| Formula | Symmetry | Case | Theory | Cell volume per atom [Å³/atom] | measured |
|---|---|---|---|---|---|
| SO2 | Ima2 | - | HSE06 hybrid DFT | 25.4 | SO2 (Aea2): volume = 18.45 Å³/atom (143 K, diffraction) |
| PtCoCu6 | P4/mmm | +2.4% biaxial strain in the (001) plane | EAM (force field) | 11.8 | - |
| TiSnPtSe6 | P312 | at 8 GPa | DFT-LDA | 19.4 | - |
| TaTi3Si4C8 | R3m, No. 160 | under 2 GPa | DFT (PBEsol) | 11.6 | - |
| intermetallic ScZr4In | Cmmm, No. 65 | - | r²SCAN+SOC | 23.0 | - |
| cadmium copper zinc oxide (CdCuZn2O4) | P2/m, No. 10 | under 4 GPa | DFT (PBEsol) | 10.4 | - |
| BaSbTe2F | P21/c, No. 14 | - | SevenNet-l3i5+D3(BJ) (machine-learned potential) | 30.0 | - |
| ordered BaSi0.25Ge0.75 | Cm, No. 8 | [010] axis strained uniaxially by +0.8% | MACE-MPA-0 (machine-learned potential) | 33.3 | - |
| intermetallic AlYAu2 | Fm-3m, No. 225 | - | WC | 19.2 | - |
| intermetallic YAgCd | C2/m, No. 12 | - | DFT (PBEsol) | 21.9 | - |
| intermetallic PdNi | Cmcm, No. 63 | AFM, alternating (100) planes | r2SCAN meta-GGA | 13.0 | - |
| MgIn2Se2Te2 | C2, No. 5 | - | HSE06 hybrid DFT | 32.6 | - |
| SrAuBi | P63/mmc | - | HSE06 hybrid DFT | 30.1 | volume = 28.80 Å³/atom (diffraction) |
| C8H20Cu2I2N4S4 | P-1, No. 2 | (010) plane strained biaxially by +1.5% | HSE06+D3 | 12.6 | unstrained C8H20Cu2I2N4S4 (P-1): volume = 12.75 Å³/atom (296 K, diffraction) |
| Ga7N5P2 | I-4m2, No. 119 | - | DFT (PBEsol) | 13.5 | - |
| FeNi9Zn2 | P4/mmm | at 5 GPa | DFT (PBEsol) | 10.5 | - |
| FeSi-type ruthenium monosilicide | - | [110] axis strained uniaxially by +0.8% | PET-OMAD-S (machine-learned potential) | 12.9 | - |
| Hf4NbN4 | I4/m | - | rev-vdW-DF2 | 12.5 | - |
| intermetallic TiCu2Al5 | I4/mmm, No. 139 | - | DFT (PBEsol) | 14.2 | - |
| epsilon-niobium nitride | - | under 1.5 GPa | r2SCAN meta-GGA | 10.8 | NbN (Fm-3m) at ambient pressure: volume = 10.57 Å³/atom (diffraction) |
| intermetallic Mn3Fe2Co2 | R3m, No. 160 | - | DFT (PBEsol) | 10.0 | - |
| iron nickel rhodium germanide (Fe2NiRhGe8) | Immm, No. 71 | - | r2SCAN meta-GGA | 17.5 | - |
| Mg4S2SeTe | P3m1, No. 156 | - | DFT-LDA | 25.0 | - |
| C4H7BrINS2 | Cc, No. 9 | under 3 GPa | rVV10 | 12.2 | C4H7BrINS2 (Cc) at ambient pressure: volume = 14.56 Å³/atom (293 K, diffraction) |